Computed values

We ran r2SCAN on hexagonal lead beryllium oxide PbBe3O4 [P-62c] and found that its cell volume per atom is 10.3 Å3/atom.

When rhombohedral nickel technetium oxide NiTcO3 [R-3] is calculated with r2SCAN, the cell volume per atom is 10.3 Å3/atom.

We ran r2SCAN on orthorhombic iridium sulfide Ir2S3 [Pbcn] (non-spin-polarized) and found that its G is 107 GPa and its Young modulus is 269 GPa.

When RaSrTh2O6 [R3] is calculated with r2SCAN, the cell volume per atom is 18.2 Å3/atom.

We ran r2SCAN+rVV10 on triclinic sodium nickel fluoride NaNi2F8 [P-1] and found that its cell volume per atom is 11.5 Å3/atom.

When Sr3AsF3 [Pm-3m] is calculated with r2SCAN+rVV10, the cell volume per atom is 26.3 Å3/atom.

We ran r2SCAN+U+rVV10 on monoclinic niobium tungsten chloride NbWCl6 [C2] and found that its maximum local magnetic moment is 1.54 μ_B and its magnetization is 0.00 T.

When monoclinic sodium cadmium osmium oxide Na3Cd2OsO6 [C2/m] is calculated with r2SCAN, the cell volume per atom is 12.4 Å3/atom.

When triclinic aluminum chromium oxide Al5Cr3O12 [P1] is calculated with r2SCAN+U, the theoretical direct band gap is 3.41 eV.

When tetragonal manganese nickel nitride Mn3NiN [P4/mmm] (pair: Mn Ni) is calculated with a learned potential, the lowest two-atom swap energy from a machine-learned potential is 0.65 eV and the energy above this structure of the most favorable alternative small-cell ordering from a machine-learned interatomic potential is 38 meV per atom.

We ran r2SCAN+U on cubic potassium lithium iron chloride K2LiFeCl6 [Fm-3m] and found that its cell volume per atom is 23.9 Å3/atom.

When NiAs-type BaO [P63/mmc] is calculated with r2SCAN, the E_form is -2.74 eV/atom. In experiments on BaO (NaCl type, Fm-3m), the formation enthalpy is -553.5 kJ/mol (298 K).

When cubic lanthanum indium selenide LaInSe2 [Fm-3m] is calculated with HSEsol, the theoretical bandgap energy is 0.69 eV.

We ran PBE on rhombohedral manganese tin fluoride MnSnF6 [R-3] and found that its cell volume per atom is 16.3 Å3/atom. As measured, it has a volume of 14.93 Å³/atom (diffraction).

We ran r2SCAN+U on cubic cesium nickel tin fluoride Cs2NiSnF6 [Fm-3m] and found that its maximum local magnetic moment is 1.75 μ_B, its magnetization is 0.00 T and its energy of the lowest non-ferromagnetic order relative to the ferromagnetic state is -5 meV per magnetic atom.

We ran r2SCAN on orthorhombic LaRhAl2 intermetallic [Cmcm] and found that its E_form is -0.84 eV/atom.

We ran r2SCAN+rVV10 on stibioclaudetite (SbAsO3) [P21/c] and found that its compression modulus is 24 GPa.

When hexagonal BaMgOTe [P63mc] is calculated with HSEsol, the E_form is -2.08 eV/atom.

When hexagonal TiPtAl intermetallic [P63/mmc] is calculated with r2SCAN, the net magnetization is 0.00 Bohr magnetons per atom.

When KPd2InTe4 [I-42m] is calculated with r2SCAN, the volumetric mass density is 5.86 g/cc, the crystal binding energy relative to isolated atoms is 3.01 eV/atom and the DOS(E_F) is 0.29 per eV per atom.

When CsCuThTe3 [Cmcm] is calculated with r2SCAN, the high-frequency dielectric constant ε_∞ (r2SCAN) is 6.68.

We ran the Bethe-Salpeter equation (on r2SCAN's bands) on trigonal K2SiF6 [P-3m1] and found that its S_1 exciton binding energy (BSE) is 1.863 eV, its E(first bright exciton) − E(S_1) is 545 meV, its total oscillator strength per unit volume of the lowest-energy bright exciton is 3.17 per nm³, its oscillator strength of the first bright exciton along its strongest polarization direction is 9.5 per nm³ and its singlet–triplet energy gap ΔE_ST is 259.4 meV.

We ran rev-vdW-DF2 on monoclinic As2Te3 [C2] and found that its cell volume per atom is 29.9 Å3/atom. As measured, As2Te3 (C2/m) has a volume of 28.25 Å³/atom (diffraction).

When triclinic chromium oxide Cr3O5 [P-1] is calculated with r2SCAN+U, the volumetric mass density is 4.92 g/cc.

We ran r2SCAN+U on Cs3Co2O5 [P1] and found that its volumetric mass density is 4.97 g/cc.

We ran r2SCAN+rVV10 on hexagonal rubidium lutetium scandium oxide RbLu2ScO5 [P-6m2] and found that its E_form is -3.44 eV/atom.

We ran HSE06 on monoclinic AcSn2IBr6 [P21/m] and found that its theoretical direct band gap is 3.27 eV.

When LaYTe3 [Cmcm] (start: r²SCAN) is calculated with G₀W₀@r2SCAN, the G0W0-corrected r2SCAN minimum direct band gap is 1.43 eV and the offset of the smallest direct gap above the band gap in G0W0 starting from r2SCAN is 0.36 eV.

We ran r2SCAN on hexagonal LiV3O2N2 [P63/mmc] and found that its G is 180 GPa and its Young modulus is 433 GPa.

When tetragonal Pt2SBr2 [I-4m2] is calculated with HSE06+D3, the E_form is 0.16 eV/atom.

We ran r2SCAN+U on trigonal nickel oxide Ni7O8 [P-3m1] and found that its cell volume per atom is 9.5 Å3/atom.

When IrTeBr [P63mc] is calculated with evGW0, the theoretical bandgap energy is 1.91 eV.